First-principles data

Q: What does HSE06 give for spinel MnCr2O4?
A: The calculated E_gap is 3.8 eV.
When it is measured, the band gap is 2.5 eV (single crystal, 10 K, optical conductivity onset from reflectivity).

Task: estimate the an optimally tuned hybrid with spin-orbit coupling result for orthorhombic CsTlHg2Se4 (I222, No. 23).
Answer: calculated E_gap 2.5 eV